First-principles data

PW91 run on AlBN₂ (112̄0) (space group P3m1), 8.6 Å slab finished: electron affinity (EA) = 2.40 eV
r²SCAN+rVV10 run on SnSi₆Ge₇ (space group R3), neutral Sn-on-Si antisite (site 1 of 2), supercell size: 28 atoms, reference: pure elements (remark: doubtful: it includes the strain energy of another functional's geometry) finished: energy of formation = 0.22 eV
PBEsol0 run on InGaAlAs3 (space group Cm), neutral In-on-Ga antisite, 36-atom cell finished: calculated largest eigenvalue gap in the neighborhood of the Fermi level = 1.954 eV, calculated occupied-unoccupied gap = 1.954 eV
SevenNet-0 (machine-learned potential) run on Zn2Ti3O8 (space group R-3m), (0001) surface, 9.4 Å film finished: surface energy σ = 0.26 J m-2
DFT (r2SCAN) run on Pb₃Ba (0001) (space group R3̄m), 14.2 Å slab finished: calculated energy gap = 0.00 eV; vs measured: bulk Pb3Ba (R-3m): band gap 0 eV (a metal, no gap)
PBE+D3(BJ) run on ordered W₀.₅Mo₀.₅Se₂ (space group P6̄m2), neutral W-on-Mo antisite, supercell size: 24 atoms finished: mean outward NN displacement Δr around the defect = 0.003 Å, maximum host-atom displacement = 0.005 Å
DFT (PBE) run on cubic diamond (C), (110) surface plane, H-terminated 6.3 Å slab (remark: doubtful) finished: calculated energy gap = 3.81 eV; vs measured: bulk C (diamond, Fd-3m): band gap 5.48 eV (CVD)
DFT (PBE) run on ordered Sn₀.₂₅Si₀.₂₅Ge₀.₅ (space group Imm2) finished: average volume per atom = 25.8 Å3/atom
DFT (PBEsol) run on NbAlO₄ (space group Pbcn), substitutional Cl impurity at the O site (next to 1 Al and 2 Nb), on 1 of 32 sublattice sites finished: substitutional energy = 4.12 eV
DFT (PBEsol) run on Ti3O5, (001) film, about 10 Å thick finished: a = 3.759 Å, unit-cell parameter b = 9.742 Å, mean nearest-neighbor separation = 1.883 Å, thickness t measured between outermost atomic centres = 8.609 Å
DFT (PBEsol) run on Ni₂HfSi₂ (space group I4/mmm) finished: calculated energy gap = 0.00 eV
DFT-LDA run on ordered CdS₀.₅Se₀.₅ (space group P4̄m2), neutral Se vacancy, biaxially strained by +1.5% in the (001) plane, cell of 32 atoms finished: calculated largest eigenvalue gap in the neighborhood of the Fermi level = 1.311 eV, calculated occupied-unoccupied gap = 1.311 eV
DFT (PBEsol) run on fcc Au, neutral interstitial H atom, supercell size: 27 atoms, reference: pure elements (remark: doubtful) finished: energy of formation = 0.82 eV
PBE+D4 run on HInO₂ (100) (space group Pmn2₁), 10.0 Å slab finished: electron affinity (EA) = 4.97 eV
DFT-LDA run on ordered KCl₀.₅I₀.₅ (112̄0) (space group R3̄m), 11.4 Å slab finished: electron affinity (EA) = 1.92 eV
DFT (r2SCAN) run on HfGeO4 (space group Cmmm), neutral Hf vacancy, 24-atom cell, from the pure elements (remark: doubtful: it includes the strain energy of another functional's geometry) finished: energy of formation = 16.89 eV